Formula; Space group; System; Theory; Computed smallest valence-to-conduction band gap at the same k-point [eV]; measured
ellisite (Tl3AsS3); -; -; HSEsol; 1.653; -
zinc-blende BeSe; F-43m; +2% uniaxial strain along [110]; HSE06@PBE; 5.255; unstrained BeSe (zincblende, F-43m): smallest direct gap = 5.5 eV (direct gap at zone centre)
PbCdS2; R3m; -; revPBE; 1.610; -
cubic barium metatitanate; Pm-3m, no. 221; under biaxial strain of -1.6% in the (001) plane; GW (G₀W₀@PBE); 3.136; unstrained BaTiO3 (Pm-3m): band gap = 3.41 eV (thermal gap from high-temperature equilibrium conductivity (above 600 C), conductivity minimum vs PO2)
ZnBe3O4; Amm2, no. 38; -; r2SCAN; 4.137; -
ordered Ge0.5Si0.5O2; Cmmm, no. 65; under biaxial strain of -1% in the (001) plane; HSE03; 4.831; -
WMoSe3Te; -; sheet; PBEsol; 1.362; -
PbSnI4; R-3m; +1.5% biaxial strain in the (0001) plane; r²SCAN+rVV10; 2.182; -
cesium hexachloroplatinate(IV) (Cs2PtCl6); Fm-3m, no. 225; [001] axis strained uniaxially by -1.5%; HSEsol; 3.406; unstrained Cs2PtCl6 (Fm-3m): optical gap = 2.16 eV (powder)
Cd6S3Se2Te; P3m1, no. 156; under biaxial strain of +1.5% in the (0001) plane; HSE06; 0.826; -
Ga10P8SbAs; Pm, no. 6; -; HSE03; 0.955; -
In5Y2N7; R-3m, no. 166; -; PBEsol; 0.840; -
WSeTe; P-3m1; -; GW (G₀W₀@PBE); 1.525; -
2H beta-gallium monoselenide; -; -; GW (G₀W₀@PBE); 1.979; smallest direct gap = 1.97 eV (powder, diffuse reflectance)
CdBaF4; R-3m, no. 166; -; PBEsol; 4.292; -
MoSSe; -; 2D sheet, +1% equibiaxial in-plane strain; HSE06@PBE; 1.933; -